DFT results

| formula | space group | system | method | result | measured |
|---|---|---|---|---|---|
| rhombohedral germanium telluride | - | (11-20) biaxial strain, ε = -0.8% | DFT-PBEsol | unit-cell parameter a 4.141 Å; c 10.41 Å; volumetric mass density 6.416 g/cm³; mean nearest-neighbor separation 2.818 Å; shortest center-to-vertex distance in the Ge coordination polyhedron 2.818 Å; longest Ge–X distance (X = first-shell neighbor) 3.115 Å | unstrained GeTe (R3m): a = 4.162, c = 10.672 Å (polycrystal, 295 K, XRD), density 6.2 g/cm³ (approximate) |
| Cu2ZnO4 | I41/amd | -1% biaxial strain in the (100) plane | DFT-PBEsol | strain energy per atom 1.546 meV per atom; average in-plane stress (tensile positive) -1.921 GPa | - |
| monoclinic GeSi3O8 | C2/m | - | DFT-PBEsol | cell volume per atom 8.2 Å³/atom | - |
| monoclinic InYAlN3 | P21 | - | DFT-r2SCAN | electron effective mass 0.39 m_e | - |
| SiO2 | Fddd | +2.4% uniaxial strain along [001] | SevenNet-l3i5 (machine-learned potential) | cell volume per atom 14.1 Å³/atom | unstrained SiO2 (P3221): volume 12.55 Å³/atom (diffraction) |
| hexagonal TiMoN2 | P63/mmc | - | DFT-PBE | near-Fermi-level density of states (DOS, window half-width ≈ 0.4 eV) 0.545 states/eV per atom | - |
| LuCoMnSi2 | I-4m2 | - | SevenNet-0 (machine-learned potential) | cell volume per atom 14.8 Å³/atom | - |
| tetragonal niobium pentoxide | I4/mmm | - | vdW-DF-cx | formation energy per atom -2.61 eV atom⁻¹ | Nb2O5 (phase not stated): formation enthalpy -455.2 kcal/mol, or -2.82 eV/atom (298 K, combustion calorimetry) |